First-principles data

Calculations on RhAsP (P21/c, #14) with optPBE-vdW yield an onset of strong absorption (10 per μm) of 1.107 eV, a reflectance at 589 nm of 49.21 %, a refractive index at 589 nm of 5.090, an extinction coefficient at 589 nm of 1.731, a refractive index at 193 nm of 1.536 and an extinction coefficient at 193 nm of 2.356.

Calculations on Si4AsN3O2 (P1, #1) with PBEsol yield an onset of strong absorption (10 per μm) of 3.948 eV, a reflectance at 589 nm of 15.94 %, a refractive index at 589 nm of 2.329, an extinction coefficient at 589 nm of 0.000, a refractive index at 193 nm of 2.295 and an extinction coefficient at 193 nm of 1.321.

With r²SCAN, we obtain for Cr2InScO8 (P-3m1, #164) an onset of strong absorption (10 per μm) of 1.693 eV, a reflectance at 589 nm of 27.07 %, a refractive index at 589 nm of 1.942, an extinction coefficient at 589 nm of 1.413, a refractive index at 193 nm of 2.298 and an extinction coefficient at 193 nm of 1.265.

With DD-PBE0, we obtain for tungsten trioxide (R-3c, #167) an onset of strong absorption (10 per μm) of 2.528 eV, a reflectance at 589 nm of 27.10 %, a refractive index at 589 nm of 3.170, an extinction coefficient at 589 nm of 0.054, a refractive index at 193 nm of 1.051 and an extinction coefficient at 193 nm of 1.587. In the lab, WO3 (P21/c) shows a refractive index of 2.3.

With PBEsol0, we obtain for PtTiZrHfS8 (P2/m, #10) an onset of strong absorption (10 per μm) of 2.393 eV, a reflectance at 589 nm of 31.12 %, a refractive index at 589 nm of 3.523, an extinction coefficient at 589 nm of 0.019, a refractive index at 193 nm of 2.102 and an extinction coefficient at 193 nm of 1.417.

With MGGAC, we obtain for cubic boron arsenide (F-43m, #216) an onset of strong absorption (10 per μm) of 4.061 eV, a reflectance at 589 nm of 24.93 %, a refractive index at 589 nm of 2.994, an extinction coefficient at 589 nm of 0.000, a refractive index at 193 nm of 4.981 and an extinction coefficient at 193 nm of 3.903. Experiment gives it a refractive index of 3.02 (single crystal, at 778 nm, Brewster angle).

With PBEsol, we obtain for InAlCu2S4 (C2, #5) an onset of strong absorption (10 per μm) of 1.993 eV, a reflectance at 589 nm of 30.80 %, a refractive index at 589 nm of 3.352, an extinction coefficient at 589 nm of 0.661, a refractive index at 193 nm of 2.486 and an extinction coefficient at 193 nm of 1.714.

With HSE06, we obtain for CsRbCa2As2 (P4mm) an onset of strong absorption (10 per μm) of 2.872 eV, a reflectance at 589 nm of 20.65 %, a refractive index at 589 nm of 2.666, an extinction coefficient at 589 nm of 0.001, a refractive index at 193 nm of 1.057 and an extinction coefficient at 193 nm of 1.359.

With GW (G0W0 from HSE06), we obtain for B2AsP (P-4m2, #115) an onset of strong absorption (10 per μm) of 4.413 eV, a reflectance at 589 nm of 24.73 %, a refractive index at 589 nm of 2.978, an extinction coefficient at 589 nm of 0.000, a refractive index at 193 nm of 4.775 and an extinction coefficient at 193 nm of 1.781.

With HSE06, we obtain for Hg2Sn4Se2STe3 (Pm, #6) an onset of strong absorption (10 per μm) of 1.506 eV, a reflectance at 589 nm of 49.63 %, a refractive index at 589 nm of 4.392, an extinction coefficient at 589 nm of 2.409, a refractive index at 193 nm of 1.272 and an extinction coefficient at 193 nm of 1.697.

With LAK, we obtain for B4As3P (P-43m, #215) an onset of strong absorption (10 per μm) of 3.741 eV, a reflectance at 589 nm of 26.20 %, a refractive index at 589 nm of 3.097, an extinction coefficient at 589 nm of 0.009, a refractive index at 193 nm of 3.469 and an extinction coefficient at 193 nm of 3.994.

With mBEEF, we obtain for CdO (Fm-3m) an onset of strong absorption (10 per μm) of 2.342 eV, a reflectance at 589 nm of 19.43 %, a refractive index at 589 nm of 2.509, an extinction coefficient at 589 nm of 0.378, a refractive index at 193 nm of 2.015 and an extinction coefficient at 193 nm of 0.702. Experiment gives it a refractive index of 2.49 (at 670.8 nm, 298 K).

With r²SCAN+rVV10, we obtain for SnSi (P21) an onset of strong absorption (10 per μm) of 1.291 eV, a reflectance at 589 nm of 59.28 %, a refractive index at 589 nm of 5.889, an extinction coefficient at 589 nm of 3.223, a refractive index at 193 nm of 0.754 and an extinction coefficient at 193 nm of 2.442.

Calculations on V4Hg3ZnO14 (C2, #5) with PBEsol yield an onset of strong absorption (10 per μm) of 2.578 eV, a reflectance at 589 nm of 23.93 %, a refractive index at 589 nm of 2.896, an extinction coefficient at 589 nm of 0.220, a refractive index at 193 nm of 1.628 and an extinction coefficient at 193 nm of 1.552.

Calculations on W3TeO12 (R-3, #148) with PBEsol yield an onset of strong absorption (10 per μm) of 2.521 eV, a reflectance at 589 nm of 28.83 %, a refractive index at 589 nm of 3.319, an extinction coefficient at 589 nm of 0.031, a refractive index at 193 nm of 0.980 and an extinction coefficient at 193 nm of 0.979.

With PBEsol, we obtain for AlAg2BS4 (C2, #5) an onset of strong absorption (10 per μm) of 2.991 eV, a reflectance at 589 nm of 25.04 %, a refractive index at 589 nm of 3.003, an extinction coefficient at 589 nm of 0.001, a refractive index at 193 nm of 2.372 and an extinction coefficient at 193 nm of 1.710.

Calculations on Cu2ZnGa2S5 (Cm) with rSCAN yield an onset of strong absorption (10 per μm) of 2.611 eV, a reflectance at 589 nm of 24.21 %, a refractive index at 589 nm of 2.907, an extinction coefficient at 589 nm of 0.281, a refractive index at 193 nm of 2.666 and an extinction coefficient at 193 nm of 1.758.

Calculations on As2SSe2 (C2/m, #12) with r²SCAN+D4 yield an onset of strong absorption (10 per μm) of 1.217 eV, a reflectance at 589 nm of 56.83 %, a refractive index at 589 nm of 5.394, an extinction coefficient at 589 nm of 3.015, a refractive index at 193 nm of 0.618 and an extinction coefficient at 193 nm of 1.497. In the lab, As2SSe2 (amorphous) shows a refractive index of 2.7 (at 1550 nm).

With HSE06+D3(BJ), we obtain for SnSbSe3 (R-3) an onset of strong absorption (10 per μm) of 1.555 eV, a reflectance at 589 nm of 39.77 %, a refractive index at 589 nm of 4.165, an extinction coefficient at 589 nm of 0.991, a refractive index at 193 nm of 1.431 and an extinction coefficient at 193 nm of 1.902.

With HSE06, we obtain for Ba4SiGe3N8 (P-4, #81) an onset of strong absorption (10 per μm) of 4.423 eV, a reflectance at 589 nm of 15.75 %, a refractive index at 589 nm of 2.316, an extinction coefficient at 589 nm of 0.000, a refractive index at 193 nm of 2.693 and an extinction coefficient at 193 nm of 1.187.

Calculations on TeSe3O8 (Pm, #6) with RS-DDH yield an onset of strong absorption (10 per μm) of 5.847 eV, a reflectance at 589 nm of 11.35 %, a refractive index at 589 nm of 2.016, an extinction coefficient at 589 nm of 0.000, a refractive index at 193 nm of 3.034 and an extinction coefficient at 193 nm of 0.918.

With PBEsol, we obtain for Na2Sb2Se3S (Pm, #6) an onset of strong absorption (10 per μm) of 1.838 eV, a reflectance at 589 nm of 45.98 %, a refractive index at 589 nm of 4.984, an extinction coefficient at 589 nm of 1.048, a refractive index at 193 nm of 0.805 and an extinction coefficient at 193 nm of 1.411.

With sX-LDA, we obtain for Hg3BeS4 (P-43m, #215) an onset of strong absorption (10 per μm) of 2.527 eV, a reflectance at 589 nm of 24.95 %, a refractive index at 589 nm of 2.958, an extinction coefficient at 589 nm of 0.317, a refractive index at 193 nm of 2.131 and an extinction coefficient at 193 nm of 1.345.

With r²SCAN+D3(BJ), we obtain for hafnium replacing zirconium (Hf_Zr) in ZrTeSe4 (P2/m, #10) (1/4 substitution) an onset of strong absorption (10 per μm) of 1.411 eV, a reflectance at 589 nm of 45.53 %, a refractive index at 589 nm of 3.598 and an extinction coefficient at 193 nm of 1.701.

Calculations on RhRb2Cs2O4 (Cm, #8) with r²SCAN yield an onset of strong absorption (10 per μm) of 1.961 eV, a reflectance at 589 nm of 24.08 %, a refractive index at 589 nm of 2.658, an extinction coefficient at 589 nm of 0.789, a refractive index at 193 nm of 1.745 and an extinction coefficient at 193 nm of 1.219.

With PBEsol, we obtain for Ga2SeSTe (Cc) an onset of strong absorption (10 per μm) of 2.311 eV, a reflectance at 589 nm of 30.92 %, a refractive index at 589 nm of 3.490, an extinction coefficient at 589 nm of 0.220, a refractive index at 193 nm of 1.810 and an extinction coefficient at 193 nm of 2.066.

Calculations on NbTaCd2O7 (Cm, #8) with HSE06 yield an onset of strong absorption (10 per μm) of 5.029 eV, a reflectance at 589 nm of 10.43 %, a refractive index at 589 nm of 1.954, an extinction coefficient at 589 nm of 0.000, a refractive index at 193 nm of 2.263 and an extinction coefficient at 193 nm of 0.695.

With rMGGAC, we obtain for Ag3PSe4 (I-42m) an onset of strong absorption (10 per μm) of 2.130 eV, a reflectance at 589 nm of 27.79 %, a refractive index at 589 nm of 3.170, an extinction coefficient at 589 nm of 0.413, a refractive index at 193 nm of 2.079 and an extinction coefficient at 193 nm of 1.421.

With B1WC, we obtain for Zn4S3Te (Cm) an onset of strong absorption (10 per μm) of 3.795 eV, a reflectance at 589 nm of 20.36 %, a refractive index at 589 nm of 2.644, an extinction coefficient at 589 nm of 0.034, a refractive index at 193 nm of 3.206 and an extinction coefficient at 193 nm of 2.170.

Calculations on BiSr2CsO5 (Immm, #71) with HSE12 yield an onset of strong absorption (10 per μm) of 4.161 eV, a reflectance at 589 nm of 10.35 %, a refractive index at 589 nm of 1.949, an extinction coefficient at 589 nm of 0.000, a refractive index at 193 nm of 2.186 and an extinction coefficient at 193 nm of 0.171.

Calculations on SrSnO3 (Imma) with LAK yield an onset of strong absorption (10 per μm) of 4.306 eV, a reflectance at 589 nm of 10.60 %, a refractive index at 589 nm of 1.965, an extinction coefficient at 589 nm of 0.000, a refractive index at 193 nm of 2.236 and an extinction coefficient at 193 nm of 0.296.

Calculations on AuCuRbCsCl6 (I-4m2, #119) with HSE06 yield an onset of strong absorption (10 per μm) of 1.411 eV, a refractive index at 589 nm of 1.153, a refractive index at 193 nm of 1.620 and an extinction coefficient at 193 nm of 0.322.